First-principles data

compound & space group & functional & remark & result & experiment \\
\hline
Ca2PI & R-3m & G0W0 with spin-orbit coupling & - & calculated VBM–CBM gap 3.0 eV & - \\
Hg2Sb4O5Br4 & C2/c & r²SCAN with independent particles and HSE06's gap, at 589 nm & - & refractive-index anisotropy Δn at 589 nm (when below the direct energy gap) 0.371; refractive index n at 589 nm (below the direct band gap) 2.31 & - \\
thallium lanthanum oxide (TlLaO2) & R-3m & HSE06 & - & mean atomic volume 19 Å^3/atom & - \\
calcium titanium oxide (Ca2TiO4) & Pnma & r²SCAN & - & electronic part of the relative permittivity at the r²SCAN level 3.26 & - \\
Ti4SnC3 & P3m1 & r²SCAN & - & mean atomic volume 12 Å^3/atom & - \\
CH3NH3SnI3 & Pm & HSE06 & - & calculated smallest direct band-gap energy Eg,dir 0.85 eV & - \\
NaMg2Pd2Pt & P4/mmm & r²SCAN & - & E_f -0.6 eV/atom & - \\
technetium beryllium carbide (TcBe4C3) & R-3m & r²SCAN & - & calculated VBM–CBM gap 0.0 eV & - \\
3R beta-indium sesquiselenide & - & rev-vdW-DF2 & - & calculated VBM–CBM gap 0.0 eV & band gap 1.31 eV (β) \\
ThW2O8 (thorium(IV) tungstate) & P-3m1 & HSE06 & - & calculated VBM–CBM gap 5.9 eV & - \\
lanthanum tin sulfide (La2SnS4) & Cc & r²SCAN+rVV10 & - & εs 27 & - \\
sodium scandium sulfide (NaScS2) & R-3m & r²SCAN+rVV10 & - & D_calc 2.76 g cm⁻³; energy above the convex hull of competing phases -174 meV per atom; cohesive energy 4.91 eV/atom & - \\
UBa2O4Se2 & C2/m & r²SCAN & the magnetic order is undecided & magnetic moment 0.0 μ_B/atom & - \\
NaLaTa2O7 & I-4m2 & r²SCAN & - & magnetic moment 0.0 μ_B/atom & - \\
BaZrGe3O9 & P-6c2 & r²SCAN, of the electrons alone, at long wavelengths & - & refractive index n 1.763; birefringence 0.028 & - \\
MgCuAs & P4/nmm & HSE06 & - & E_f -0.5 eV/atom & - \\
LaIr3Al2 intermetallic & P6/mmm & PBE & - & E_f -0.8 eV/atom & - \\
half-Heusler HfNiSn & F-43m & r²SCAN+rVV10 & - & mean atomic volume 19 Å^3/atom & volume 18.77 Å³/atom (diffraction) \\
barium calcium silicide (BaCaSi) & P4/nmm & r²SCAN & - & D_calc 3.37 g cm⁻³; energy above the convex hull of competing phases -40 meV per atom; cohesive energy 3.47 eV/atom & - \\
KAsF6 (potassium hexafluoroarsenate(V)) & R-3 & HSE06 & - & calculated VBM–CBM gap 8.3 eV & - \\
CaTeF6 & P1 & r²SCAN+rVV10 & - & magnetic moment 0.0 μ_B/atom & - \\
D022-Ga3Ti & - & r²SCAN & - & mean atomic volume 15 Å^3/atom & volume 15.75 Å³/atom (diffraction) \\
Lu3H4Br2 & P-3m1 & r²SCAN+rVV10 & - & magnetic moment 0.0 μ_B/atom & - \\
zinc tungsten nitride (ZnWN2) & P6_3mc & HSE06 & - & mean atomic volume 10 Å^3/atom & - \\